{"compound": "M-YTaO4", "space_group": "C2/c", "system": "C substituting for O (3-fold site), 3.12% C", "method": "BEEF-vdW", "net spin magnetisation per cell [Bohr magnetons]": 2, "maximum site-projected spin moment [Bohr magnetons]": 0.685}
{"compound": "tetragonal Fe₃B₂", "space_group": "No. 127", "system": "nickel at the iron position (NiFe) (4-fold site), sublattice concentration 1/24", "method": "DFT-r2SCAN", "density of electronic states g(E) within roughly 0.4 eV on either side of the Fermi level [states/eV per atom]": 0.393, "DOS spin polarization near E_F [%]": -25.61, "net spin magnetisation per cell [Bohr magnetons]": 55.01, "maximum site-projected spin moment [Bohr magnetons]": 2.754}
{"compound": "hexagonal FeCrAs", "space_group": "No. 189", "system": "tungsten at the chromium position (WCr), sublattice concentration 1/9", "method": "DFT-PBEsol", "remark": "not the ground state", "a-axis length [angstrom]": 5.929, "lattice parameter c [angstrom]": 3.644, "mean distance between the dopant and its 15 nearest neighbours [angstrom]": 2.778, "per-atom volume change ΔV/V_0 [%]": 0.997}
{"compound": "Nb3S4", "space_group": "P63/m", "system": "Br substituting for S (6-fold site), 4.17% Br", "method": "WC", "density of electronic states g(E) within roughly 0.4 eV on either side of the Fermi level [states/eV per atom]": 0.444}
{"compound": "(112̄0) rhombohedral CuAg₆ surface", "space_group": "No. 166", "system": "4.3 Å thick film", "method": "DFT-r2SCAN", "work function Φ [eV]": 4.33}
{"compound": "Tl5Br4I", "space_group": "C2/m", "method": "DFT-PBEsol", "remark": "doubtful", "electron effective mass m* [m_0]": 0.29}
{"compound": "TaMo6", "space_group": "I4/mmm", "system": "(100) surface, 7.9 Å film", "method": "DFT-HSE06", "work function Φ [eV]": 3.87}
{"compound": "(112̄0) trigonal AlIn₃N₃P surface", "space_group": "No. 156", "system": "8.9 Å thick film", "method": "DFT-HSE06", "remark": "doubtful: it includes the strain energy of another functional's geometry", "surface energy per unit area [J/m2]": 0.49}
{"compound": "rhombohedral HfAl₂MgO₆", "space_group": "No. 146", "method": "DFT-r2SCAN", "electron effective mass m* [m_0]": 0.86}
{"compound": "BaCa2P2", "space_group": "P-3m1", "method": "DFT-PBEsol", "remark": "doubtful: it relaxed to a cell whose proportions differ from the given one's by over 8%", "volume [A^3/atom]": 29.8}
{"compound": "(001) orthorhombic Pd₂GdSi surface", "space_group": "No. 62", "system": "8.3 Å thick film", "method": "HISS", "work function Φ [eV]": 3.58}
{"compound": "(110) Heusler GaNi₂Zr surface", "space_group": "No. 225", "system": "6.4 Å thick film", "method": "DFT-r2SCAN", "calculated band gap E_g [eV]": 0.00, "experiment": "bulk GaNi2Zr (Fm-3m): band gap = 0 eV (a metal, no gap)"}